DFT results

formula; symmetry; case; lab value; functional; calculated band gap E_g [eV]
B2MgS4; I4/m; -; -; hybrid DFT (HSE06); 3.17
FeNi5; Cmmm; -; -; DFT (r2SCAN); 0.00
Cu2InPt; P4/mmm; -; -; PBEsol+SOC; 0.00
ordered Zn0.5Hg0.5S0.25Se0.25Te0.5; Fmm2; -; -; DFT (PBEsol); 0.00
Li2O; P-3m1; -; Li2O (Fm-3m): optical gap = 6.6 eV (optical absorption); PBE0; 4.25
La2O5Se; Aem2; at p = 8 GPa; -; TPSSh; 3.94
BrClHLi; Cm; -; -; hybrid DFT (HSE06); 6.23
GaCl3; R-3; at 3 GPa; -; HSE06+D3(BJ); 5.27